Sc2S3 in R-3 by DFT (r2SCAN) -> lattice parameter a 6.424 Å, c lattice constant 18.25 Å, crystal density 2.842 g cm⁻³, mean nearest-neighbour distance 2.549 Å; vs experiment: Sc2S3 (Fddd): density 2.91 g/cm³
Ti-Ta-In compound Ti3TaIn2 in P4/mmm by HISS -> mean density of states in a window of roughly ±0.2 eV centred on E_F 0.334 states/eV per atom
RuAsTe in P21/c by B1WC -> calculated E_g^dir 1.371 eV
strontium calcium oxide SrCa5O6 in C2/m by DFT (PBEsol) -> volume per atom 14.1 Å³ per atom
lead copper oxide Pb2CuO4 in I4/mmm by hybrid DFT (HSE06) -> volume per atom 13.1 Å³ per atom
scandium oxide Sc6O in P-31m, uniaxial [0001] strain of -4.5% by DFT (PBEsol) (remark: without LO-TO splitting) -> ω_max(Γ) 390 1/cm
Ba2Zn2SiAl in P-6m2 by HSEsol -> mean density of states in a window of roughly ±0.2 eV centred on E_F 0.436 states/eV per atom
epsilon1-Cu3Ge in Pmmn by vdW-DF3-opt1 -> volume per atom 12.3 Å³ per atom
platinum iridium silicide PtIrSi in F-43m by DFT (PBEsol) -> bulk elastic modulus 261 GPa
TiMo2Si2C5 in R3m, biaxially strained by -1% in the (0001) plane by PET-OMAD-S (machine-learned potential) -> volume per atom 11.5 Å³ per atom
Hf-Ti-Rh compound HfTiRh6 in P4/mmm by DFT (PBEsol) -> mean density of states in a window of roughly ±0.2 eV centred on E_F 0.914 states/eV per atom, G_H 131.8 GPa, Hill Young's modulus E_H 336.9 GPa, C11 454.3 GPa, C12 108.7 GPa, C13 195.7 GPa
W2CuAl in Pmmm by BEEF-vdW (remark: doubtful) -> average v_F 4.246 10⁵ m/s
NbTe2Cl2 in C2/m by rVV10 -> mean density of states in a window of roughly ±0.2 eV centred on E_F 0.383 states/eV per atom
Sn3Si5 in R3m, at 2 GPa by MACE-MPA-0 (machine-learned potential) -> volume per atom 25.0 Å³ per atom
PtGe in Imm2 by rev-vdW-DF2 -> calculated band gap E_g 0.00 eV; vs experiment: PtGe (Pnma): band gap 0 eV (a metal, no gap)
Cu3Au-type MnNi3, uniaxial [110] strain of +1% by PET-OMat-S (machine-learned potential) (remark: without LO-TO splitting) -> ω_max(Γ) 286 1/cm